Calculated properties

Within LDA, In [P6₃/mmc, hexagonal] (remark: without LO-TO splitting) is found to have a highest phonon wavenumber at q = 0 (without LO–TO splitting) of 110 cm⁻¹.

Within MACE-MPA-0 (machine-learned potential), WCu₅ [R-3c, rhombohedral] is found to have an elastic tensor component C44 of 42.46 GPa, a ν_H of 0.369, a longitudinal wave speed c_L in a polycrystal of 4.791 km s⁻¹, a transverse sound velocity v_t of the polycrystalline aggregate of 2.182 km s⁻¹ and a θ_D from the mean sound velocity of 314.6 K.

wurtzite-stannite Cu₂ZnSnS₄ was studied in PET-OMat-S (machine-learned potential), where its formation energy per atom equals -0.5 eV per atom. Measurements on Cu2ZnSnS4 (I-4) find a formation enthalpy of -468 kJ/mol (at 298 K, by reaction calorimetry from simple sulphides).

Within rev-vdW-DF2, VMoO₅ [P4/n, tetragonal] (-2.4% biaxial strain parallel to (001)) is found to have a cell length a of 6.435 Å, a unit cell dimension c of 4.390 Å, a ρ of 4.144 g cm⁻³, a mean nearest-neighbor separation of 1.733 Å, a shortest V–X distance (X in the first shell) of 1.616 Å and a longest V–X distance (X = first-shell neighbor) of 1.616 Å. As measured, unstrained VMoO5 (P4/n) has a = 6.608 Å.

Within SevenNet-0 (machine-learned potential), SrCu2N2 [P2/m] (+1.5% biaxial strain in the (010) plane) is found to have an energy relative to the unstrained structure of 3.241 meV atom⁻¹ and a mean in-plane normal stress in the tension-positive convention of 2.382 GPa.

zinc-blende ZnSe [F-43m] (-1% biaxial strain in the (001) plane) was studied in PBEsol, where its cell volume per atom equals 22 Å3/atom. In experiments on unstrained ZnSe (F-43m), the volume is 22.55 Å³/atom (diffraction).

YGa₂N₃ [P3m1, trigonal] (using the InGa₂N₃ cell parameters) was studied in LDA, where its calculated bandgap energy equals 1.8 eV.

Ni₄B₃ [Pnma, orthorhombic] was studied in r2SCAN, where its cell length a equals 11.84 Å, its unit cell dimension b equals 2.979 Å, its unit cell dimension c equals 6.516 Å, its ρ equals 7.719 g cm⁻³, its mean nearest-neighbor separation equals 1.985 Å and its shortest Ni–X distance (X in the first shell) equals 2.009 Å. When it is measured, a = 11.954, b = 2.982, c = 6.568 Å (diffraction, on the paper's own axes) and the density is 7.55 g/cm³ (o-Ni4B3, orthorhombic).